Computed values

SrNd2Al2O7 (I4/mmm), (001) surface / r2SCAN (remark: 4f levels left out) / ionisation energy 4.56 eV
Sc2Mg2C (P-3m1) / r2SCAN (remark: the magnetic order is undecided) / magnetization M 0.17 μB per atom
Co3Fe2Ge (Cmmm, #65) / r2SCAN / magnetization M 1.81 μB per atom
AlGaSrTe4 (I222, #23) / HSE06 / computed electronic band gap 1.46 eV
CoGd2Sn6 (Cmmm, #65) / r2SCAN / computed electronic band gap 0.00 eV
cubic Laves phase W2Zr / RPBE (remark: +1.47 eV and +1.83 eV on other faces) / RPBE adsorption energy difference E_ads(H) − E_ads(Cl) 1.54 eV
Ag2Au4Sr (I4/mmm, #139) / r2SCAN / magnetization M 0.00 μB per atom
TlTi4S8 (R-3m) / r2SCAN / magnetization M 0.00 μB per atom
Gd3Pt5(10-10) surface (P-62m, #189) / r2SCAN+rVV10 / E_vac − E_F 3.78 eV
Al16Ni7O32Pb (Cm, #8) / r2SCAN+U / crystal density 4.76 g/cm³ / E_hull (compound itself excluded from the hull) 98 meV atom⁻¹
double perovskite Ba2BiO6Y / r2SCAN / mean atomic volume 15.9 Å³/atom [experiment: volume 15.73 Å³/atom (diffraction)]
arsenic(III) oxide (As2O3) (P21, #4) / r2SCAN+D4 / E_exfol 16.48 meV/Å²